DFT (PBEsol) run on CaScMg4Cu4 (P-1) finished: volume per atom = 19.5 A^3/atom
SevenNet-0 (machine-learned potential) run on RuIrO4 (I4_1md) finished: volume per atom = 10.9 A^3/atom
HSE06 hybrid DFT run on Rb2Mg2BiAs (Imma) finished: volume per atom = 32.8 A^3/atom
MACE-MPA-0 (machine-learned potential) run on NiMn6Pd (Pmm2) finished: volume per atom = 11.9 A^3/atom
HSE06 hybrid DFT run on Cs3La3TeS5 (Cm) finished: volume per atom = 34.5 A^3/atom
PET-MAD-S 1.6 (machine-learned potential) run on V2AlGa2 (P1) finished: volume per atom = 14.3 A^3/atom
r2SCAN+D3(BJ) run on rutile-type SiO2 finished: volume per atom = 7.7 A^3/atom; vs experiment: volume 7.75 Å³/atom (diffraction)
r2SCAN meta-GGA run on Ca2CuFeO3Se (P4/nmm) finished: volume per atom = 14.2 A^3/atom
PET-OMat-S (machine-learned potential) run on MnRu4Ir (Pm) finished: volume per atom = 13.6 A^3/atom
r2SCAN meta-GGA run on Cd2HgTe3 (Cmc21) finished: volume per atom = 35.4 A^3/atom
PET-OMat-S (machine-learned potential) run on Pd2Cu2Ag3 (Cm) finished: volume per atom = 15.4 A^3/atom
DFT (PBEsol) run on Zr2RhNi6 (C2/m) finished: volume per atom = 13.0 A^3/atom